Simulation summary

PET-OMat-S (machine-learned potential) gives FeMgTe2 in P3m1 a K0 of 38 GPa.

MACE-MPA-0 (machine-learned potential) gives InPr3O in Pm-3m a K0 of 80 GPa.

revTPSS gives SnPbSTe in P4/mmm a K0 of 48 GPa.

DFT (PBEsol) predicts that TaN in P63/mmc (on the lattice of MoN) has a K0 of 497 GPa. As measured, TaN (P-6m2) has a bulk modulus of 351 GPa (powder, in situ high-pressure X-ray diffraction).